r2SCAN meta-GGA run on La3IrPt (space group C2/m) finished: density = 8.59 g/cm³, energy above competing phases = 28 meV/atom, cohesive energy = 5.81 eV/atom, states at Fermi level = 0.67 per eV per atom
r2SCANh run on cubic Ca7HgIn16O32 (space group P-43m, #215), non-spin-polarized finished: density = 5.93 g/cm³
r2SCANh run on Be7ZnSn8As16 (space group I-4) finished: theoretical band gap = 1.44 eV
r2SCAN+rVV10 run on spinel CdSc2Se4, neutral V_{Se} finished: change of the net moment by a vacancy = 0.00 μB
r2SCAN+rVV10 run on cubic LiBC4N4 (space group P-43m, #215) finished: density = 1.24 g/cm³, energy above competing phases = 464 meV/atom, cohesive energy = 5.82 eV/atom [experiment: density 1.228 g/cm³ (cubic, calculated from X-ray cell)]
r2SCAN meta-GGA run on hexagonal Ce5Si3 (space group P63/mcm, #193) finished: density = 5.96 g/cm³, energy above competing phases = 25 meV/atom, cohesive energy = 4.84 eV/atom, states at Fermi level = 1.33 per eV per atom [experiment: Ce5Si3 (I4/mcm): density 6.079 g/cm³ (X-ray)]
r2SCAN meta-GGA run on MgB (space group R-3m) finished: shear modulus = 65 GPa, Young's modulus = 158 GPa
HSE06 hybrid DFT run on fergusonite LaNbO4 (space group C2/c) finished: theoretical least direct gap = 5.44 eV, theoretical band gap with spin-orbit coupling = 5.37 eV [experiment: optical gap 4.35 eV (from a fit that allows for excitons, at an unstated temperature, by diffuse reflectance, on a powder), band gap 4.35 eV (monoclinic fergusonite, powder, UV-vis diffuse reflectance)]
r2SCAN meta-GGA run on Ti2AlN MAX phase finished: volume = 13.1 Å³ per atom
r2SCAN+rVV10 run on monoclinic ordered GeSe0.2S0.8(11-1) (space group C2/m, #12) finished: ionization potential = 4.63 eV
r2SCAN meta-GGA run on hexagonal Ta2InC(0001) (space group P63/mmc, #194) finished: surface energy = 1.90 J/m²
HSE06 hybrid DFT run on open-framework Si (Si24) finished: theoretical band gap = 1.03 eV [experiment: band gap 1.3 eV (open-framework Si24, quasidirect)]
r2SCAN meta-GGA run on tetragonal UFeGa5(001) (space group P4/mmm, #123) finished: surface energy = 1.37 J/m²
GW (G₀W₀@r2SCAN) run on orthorhombic ZnGaON (space group Pca21, #29), start: r²SCAN finished: theoretical band gap = 3.00 eV
HSE06 hybrid DFT run on tetragonal Ag16Zn8TiSi7Se32 (space group I-4, #82) finished: volume = 24.6 Å³ per atom
r2SCAN meta-GGA run on BiGaO3 (space group R3c) finished: electronic permittivity by r2SCAN = 5.54